cubic perovskite RbCoF3: theory against experiment

Néel temperature. Experiment gives 98 K, 101 K and 100 K (approximate). Calculations give 118 K with r²SCAN+U and 188 K with r²SCAN linear response, Monte Carlo.

Highest zone-center phonon (calculated without LO-TO splitting). Experiment gives 372.6 cm⁻¹ (infrared reflectivity fit). Calculations give 369 cm⁻¹ with optB86b-vdW, 373 cm⁻¹ with PBEsol, harmonic, on the crystal relaxed again in that, 393 cm⁻¹ with r²SCAN+U, harmonic, 391 cm⁻¹ with r²SCANh, 384 cm⁻¹ with r²SCAN, 339 cm⁻¹ with vdW-DF2, 371 cm⁻¹ with GGA-PBEsol, 301 cm⁻¹ with BEEF-vdW, 350 cm⁻¹ with PBE+D3, 279 cm⁻¹ with RPBE, 429 cm⁻¹ with LDA, 289 cm⁻¹ with revPBE, 326 cm⁻¹ with GGA-PBE and 403 cm⁻¹ with r²SCAN+rVV10.

Electronic dielectric constant. In the lab it is 2.18 (infrared reflectivity fit). Calculations give 3.09 with GGA-PBE, 2.31 with r²SCAN+U with independent particles and G0W0's gap, on the r²SCAN+U structure, 3.43 with GGA-PBEsol, 3.04 with BLYP, 2.37 with r²SCAN+U and HSE06, 2.89 with RPBE, 2.37 with r²SCAN+U with independent particles and HSE06's gap, on the r²SCAN+U structure, 2.48 with r²SCAN+U with independent particles and r²SCAN+U's gap, on the r²SCAN+U structure, 2.93 with revPBE, 2.56 with PBE+U, 2.37 with r²SCAN+U shifted to the HSE06 gap, 3.13 with PBE+D3 and 2.37 with HSE.

Curie-Weiss temperature. In the lab it is -180 K. Calculations give -259 K with r²SCAN linear response and -179 K with r²SCAN+U.

Bulk modulus. In the lab it is 80.13 GPa (cubic perovskite, 295 K, adiabatic, from single-crystal elastic constants, ultrasonic pulse) and 80 GPa (from the measured elastic constants of Rousseau et al. 1974). Calculations give 82.68 GPa with GGA-PBEsol, 81.2 GPa with r²SCAN+U and 67.75 GPa with PET-OMat-S (machine-learned potential).

Poisson's ratio. Measurements give 0.287 (cubic perovskite, 295 K, Hill average of single-crystal elastic constants, ultrasonic pulse). Calculations give 0.28 with r²SCAN+U.

Lattice constant a. In the lab it is 4.138 Å (cubic perovskite, 298 K), 4.116 Å (perovskite), 4.13 Å and 4.127 Å. Calculations give 4.133 Å with LAK, 4.175 Å with GGA-PBE, 4.236 Å with BEEF-vdW, 4.145 Å with PBE+D3, 3.997 Å with LDA, 4.144 Å with HSE, 4.077 Å with GGA-PBEsol, 4.142 Å with PBE0, 4.097 Å with r²SCAN+D3, 4.089 Å with r²SCAN+rVV10, 4.133 Å with optB88-vdW, 4.111 Å with vdW-DF3-opt2, 4.12 Å with optB86b-vdW and 4.111 Å with r²SCAN.

Shear modulus. Measurements give 39.7 GPa (VRH average of elastic constants of Rousseau et al.) and 39.68 GPa (cubic perovskite, 295 K, Hill average of single-crystal elastic constants, ultrasonic pulse). Calculations give 33.63 GPa with PET-OMat-S (machine-learned potential), 36.51 GPa with GGA-PBEsol and 41.4 GPa with r²SCAN+U.

Density. In the lab it is 4.757 g/cm³ (perovskite (cubic), 295 K, X-ray). Calculations give 4.77 g/cm³ with r²SCAN+U and 4.936 g/cm³ with GGA-PBEsol.

Static dielectric constant. Experiment gives 6.14 (capacitance at 100 kHz) and 6.32 (infrared reflectivity fit). Calculations give 6.39 with r²SCAN+D3, with PBEsol+U's ε∞, 6.29 with r²SCAN+rVV10, with PBEsol+U's ε∞, 6.18 with r²SCAN+U, with HSE06's ε∞, 8.79 with BLYP, 6.45 with r²SCAN+D4, with PBEsol+U's ε∞, 7.89 with PBE+D3, 6.53 with r²SCAN, with PBEsol+U's ε∞, 9.66 with revPBE, 7.84 with GGA-PBEsol, 8.39 with GGA-PBE, 10.2 with RPBE, 7.73 with PBE+U and 6.19 with r²SCAN+U and HSE06.